{"formula": "Ni2SiO4", "sg": "Fd-3m, #227", "case": "+0.8% biaxial strain in the (110) plane", "xc": "HSE06", "largest spin moment on one atom [μB]": 1.744, "energy relative to the unstrained cell [meV/atom]": 1.458, "mean in-plane stress, positive in tension [GPa]": 3.118, "experimental value": "unstrained Ni2SiO4 (Pnma): ordered moment 2.03 μB (for Ni, 2 K, neutron powder diffraction)"}
{"formula": "WVMo2S8", "sg": "P-6m2", "xc": "HSE06+D3(BJ)", "largest spin moment on one atom [μB]": 1.015}
{"formula": "NiSnO3", "sg": "R-3, #148", "case": "-1.5% uniaxial strain along [11-20]", "xc": "HSE06", "largest spin moment on one atom [μB]": 1.754, "energy relative to the unstrained cell [meV/atom]": 1.821, "uniaxial stress, positive in tension [GPa]": -3.466}
{"formula": "LiFeBr4", "sg": "I-4, #82", "xc": "HSE06", "largest spin moment on one atom [μB]": 4.016}
{"formula": "rhombohedral ErOF", "xc": "r2SCAN", "largest spin moment on one atom [μB]": 2.953}
{"formula": "Fr2Mn2BrCl5", "sg": "Amm2", "case": "+0.8% uniaxial strain along [100]", "xc": "r2SCAN+rVV10", "remark": "not the ground state", "largest spin moment on one atom [μB]": 4.548, "energy relative to the unstrained cell [meV/atom]": 0.312, "uniaxial stress, positive in tension [GPa]": 0.408}
{"formula": "wolframite-type NiMoO4", "sg": "P2/c, #13", "xc": "LDA", "remark": "not the ground state", "largest spin moment on one atom [μB]": 1.474, "experimental value": "NiMoO4 (C2/m): ordered moment 1.45 μB (for Ni, 1.5 K, neutron powder diffraction)"}
{"formula": "Ni2Ge3O8", "sg": "C2/m", "xc": "r2SCAN", "largest spin moment on one atom [μB]": 1.676}
{"formula": "NaBVO4", "sg": "I-4, #82", "xc": "OFR2", "largest spin moment on one atom [μB]": 0.930}
{"formula": "NaTbO2", "sg": "I41/amd, #141", "case": "-1% biaxial strain in the (001) plane", "xc": "PBEsol+SOC", "largest spin moment on one atom [μB]": 5.739, "largest orbital moment on one atom, in size [μB]": 1.308}
{"formula": "RuOF", "sg": "P3m1, #156", "xc": "r2SCAN", "largest spin moment on one atom [μB]": 0.597}
{"formula": "Cu2MnZrS4", "sg": "Fmm2, #42", "xc": "WC", "largest spin moment on one atom [μB]": 4.051}
{"formula": "monoclinic wolframite-type CuWO4", "case": "+3% biaxial strain in the (010) plane", "xc": "HSE06", "remark": "not the ground state", "largest spin moment on one atom [μB]": 0.787, "experimental value": "unstrained CuWO4 (triclinic cuproscheelite, P-1): ordered moment 0.67 μB (for Cu)"}
{"formula": "La2CrMoO8", "sg": "C2, #5", "case": "+3% uniaxial strain along [001], other dimensions held", "xc": "r2SCAN", "largest spin moment on one atom [μB]": 1.624}
{"formula": "CdRhF6", "sg": "R-3, #148", "case": "on the lattice of HgRhF6", "xc": "HSE06", "largest spin moment on one atom [μB]": 0.799}
{"formula": "KRuF6", "sg": "R-3, #148", "xc": "TASK", "largest spin moment on one atom [μB]": 2.280}
{"formula": "SnMn2S6", "sg": "P-3m1, #164", "xc": "r2SCAN", "largest spin moment on one atom [μB]": 3.305}
{"formula": "MgCoO2", "sg": "P4/mmm", "xc": "HSE06", "remark": "not the ground state", "largest spin moment on one atom [μB]": 2.723}
{"formula": "MoBr3", "sg": "R-3c, #167", "xc": "BLYP", "remark": "not the ground state; doubtful: a missing or small moment may come from starting with too little spin, or none", "largest spin moment on one atom [μB]": 0.000}
{"formula": "CaNi4O8", "sg": "R-3m, #166", "case": "+1.5% biaxial strain in the (0001) plane, other dimensions held", "xc": "r2SCAN", "largest spin moment on one atom [μB]": 1.692, "energy relative to the unstrained cell [meV/atom]": 5.897, "mean in-plane stress, positive in tension [GPa]": 5.193}
{"formula": "Mg2Sc2MoWO8", "sg": "C2/m, #12", "xc": "PBEsol", "remark": "not the ground state", "largest spin moment on one atom [μB]": 0.964}
{"formula": "CoBa2I6", "sg": "C2/m, #12", "xc": "PBEsol+SOC", "largest spin moment on one atom [μB]": 2.316, "largest orbital moment on one atom, in size [μB]": 0.232}
{"formula": "Mn2RuC6As6", "sg": "P-31m", "xc": "PBEsol+SOC", "largest spin moment on one atom [μB]": 4.052, "largest orbital moment on one atom, in size [μB]": 0.010}
{"formula": "Sr2FeO2F2", "sg": "I4/mmm", "case": "-2.4% uniaxial strain along [110]", "xc": "HSE06", "largest spin moment on one atom [μB]": 3.558, "energy relative to the unstrained cell [meV/atom]": 5.576, "uniaxial stress, positive in tension [GPa]": -4.990}
{"formula": "AgNi2AlO4", "sg": "I-42m, #121", "case": "+1.2% biaxial strain in the (110) plane", "xc": "PBEsol+SOC", "largest spin moment on one atom [μB]": 1.489, "largest orbital moment on one atom, in size [μB]": 0.182}
{"formula": "MgNiO2", "sg": "I41/amd", "case": "+1% biaxial strain in the (001) plane", "xc": "r2SCAN", "remark": "not the ground state", "largest spin moment on one atom [μB]": 1.688, "energy relative to the unstrained cell [meV/atom]": 2.140, "mean in-plane stress, positive in tension [GPa]": 3.637}
{"formula": "Au2RuBr6", "sg": "R-3, #148", "xc": "TM", "largest spin moment on one atom [μB]": 0.615}
{"formula": "Cs2KMoBrF5", "sg": "I4mm, #107", "case": "-3% biaxial strain in the (001) plane", "xc": "PBEsol+SOC", "largest spin moment on one atom [μB]": 2.484, "largest orbital moment on one atom, in size [μB]": 0.077}
{"formula": "TiNiGe", "sg": "F-43m, #216", "case": "on the lattice of TiNiSn", "xc": "rSCAN", "largest spin moment on one atom [μB]": 0.000}
{"formula": "CaMgVI6", "sg": "P312", "case": "-1% biaxial strain in the (0001) plane", "xc": "TM", "largest spin moment on one atom [μB]": 2.584}
{"formula": "KCoO2", "sg": "P4/nmm", "case": "+2% biaxial strain in the (001) plane, other dimensions held", "xc": "LDA+U", "remark": "not the ground state", "largest spin moment on one atom [μB]": 2.988}
{"formula": "VInPF6", "sg": "P3", "xc": "LDA", "largest spin moment on one atom [μB]": 3.001}